At the DFT (LDA) level, CdHgSeTe (P3m1, No. 156) shows an average volume per atom of 30.2 Å^3/atom.
According to DFT (LDA), hcp Lu has an average volume per atom of 26.0 Å^3/atom. In the lab, it shows a volume of 29.50 Å³/atom (diffraction).
According to DFT-r2SCAN, 3C-GaP (at 2 GPa) has an average volume per atom of 20.1 Å^3/atom. As measured, GaP (F-43m) at ambient pressure has a volume of 20.24 Å³/atom (diffraction).
At the DFT-r2SCAN level, rock-salt SSr shows an average volume per atom of 27.6 Å^3/atom. Measurements on it find a volume of 27.26 Å³/atom (diffraction).
At the DFT-r2SCAN level, fluorite-type H2La (ε_biax = +1% in the (001) plane) shows an average volume per atom of 15.3 Å^3/atom. As measured, unstrained H2La (Fm-3m) has a volume of 15.17 Å³/atom (diffraction).
At the DFT-PBEsol level, rock-salt CZr (at 4 GPa) shows an average volume per atom of 12.5 Å^3/atom. As measured, CZr (Fm-3m) at ambient pressure has a volume of 12.98 Å³/atom (298 K, diffraction).
At the LDA+SOC level, zinc-blende AlP (F-43m) shows an average volume per atom of 20.2 Å^3/atom.
According to PET-OMAD-S (machine-learned potential), NW (P63/mmc, No. 194) has an average volume per atom of 10.0 Å^3/atom. When NW (P-6m2) is measured, the volume is 10.23 Å³/atom (diffraction).
According to MACE-MPA-0 (machine-learned potential), wurtzite OZn (ε_biax = -1% in the (0001) plane) has an average volume per atom of 12.3 Å^3/atom. In the lab, unstrained OZn (P63mc) shows a volume of 11.90 Å³/atom (293 K, diffraction).
At the PET-OMat-S (machine-learned potential) level, AuGeSc (P63mc, No. 186) shows an average volume per atom of 19.0 Å^3/atom. In the lab, it shows a volume of 18.34 Å³/atom (diffraction).
According to PBEsol+D3(BJ), C2GeSn (P-4m2, No. 115) has an average volume per atom of 13.6 Å^3/atom.
At the PET-MAD-S 1.6 (machine-learned potential) level, YNiSb (F-43m) shows an average volume per atom of 21.1 Å^3/atom. In experiments on it, the volume is 20.96 Å³/atom (diffraction).
According to DFT (LDA), fluorite-type Cl2Sr (Fm-3m, No. 225) has an average volume per atom of 26.2 Å^3/atom. In experiments on it, the volume is 28.30 Å³/atom (diffraction).
At the DFT-PBEsol level, Cl2KNa (P4/mmm, No. 123) shows an average volume per atom of 26.6 Å^3/atom.
At the DFT-PBEsol level, Os2RuTi3 (P-3m1, No. 164) shows an average volume per atom of 14.3 Å^3/atom.
According to DFT-PBEsol, O3-NaO2Rh (R-3m, No. 166) has an average volume per atom of 10.8 Å^3/atom. In the lab, it shows a volume of 10.75 Å³/atom (diffraction).
At the PET-OMat-S (machine-learned potential) level, ZnTe (F-43m) shows an average volume per atom of 29.5 Å^3/atom. As measured, ZnTe (F-43m) has a volume of 28.22 Å³/atom (diffraction).
At the DFT-r2SCAN level, beta-LiAl (Fd-3m) (+1.5% uniaxial strain along [111]) shows an average volume per atom of 16.2 Å^3/atom.
At the r2SCAN+D3(BJ) level, wurtzite InN (P63mc, No. 186) (at 5 GPa) shows an average volume per atom of 15.0 Å^3/atom. Experimentally, InN (P63mc) at ambient pressure has a volume of 15.39 Å³/atom (diffraction).
According to PET-OMat-S (machine-learned potential), CuLi3 (Pm-3m, No. 221) has an average volume per atom of 15.0 Å^3/atom.
At the MACE-MPA-0 (machine-learned potential) level, InN2Sc (P3m1, No. 156) (ε_biax = +1.2% in the (0001) plane) shows an average volume per atom of 15.4 Å^3/atom.
At the DFT-PBEsol level, hexagonal close-packed Os shows an average volume per atom of 13.9 Å^3/atom. Experiment gives it a volume of 13.98 Å³/atom (diffraction).
According to EAM (force field), D03 AlCu3 (at 10 GPa) has an average volume per atom of 10.8 Å^3/atom.
According to PET-OMAD-S (machine-learned potential), hexagonal diamond Sn (P63/mmc, No. 194) has an average volume per atom of 34.8 Å^3/atom. Experimentally, Sn (I41/amd) has a volume of 27.05 Å³/atom (diffraction).
According to PET-OMat-S (machine-learned potential), CaP2Pd2 (I4/mmm, No. 139) has an average volume per atom of 17.0 Å^3/atom.
At the DFT-PBEsol level, HfTiC (R3m) shows an average volume per atom of 14.4 Å^3/atom.
According to LAK, B2 AlNi (Pm-3m, No. 221) has an average volume per atom of 12.1 Å^3/atom. Experiment gives AlNi (Pm-3m) a volume of 11.96 Å³/atom (diffraction).
At the DFT-PBE level, AlBN2 (P3m1, No. 156) shows an average volume per atom of 8.3 Å^3/atom.
According to revTPSS, Ti (P6/mmm, No. 191) has an average volume per atom of 16.7 Å^3/atom. As measured, Ti (P63/mmc) has a volume of 17.66 Å³/atom (diffraction).
According to DFT (LDA), AlGaSb2 (P-4m2, No. 115) has an average volume per atom of 28.1 Å^3/atom.
At the DFT (LDA) level, Li5Na3O4 (P-43m, No. 215) shows an average volume per atom of 10.1 Å^3/atom.
At the DFT-PBEsol level, NbO (Pm-3m, No. 221) shows an average volume per atom of 12.3 Å^3/atom. Measurements on it find a volume of 12.44 Å³/atom (diffraction).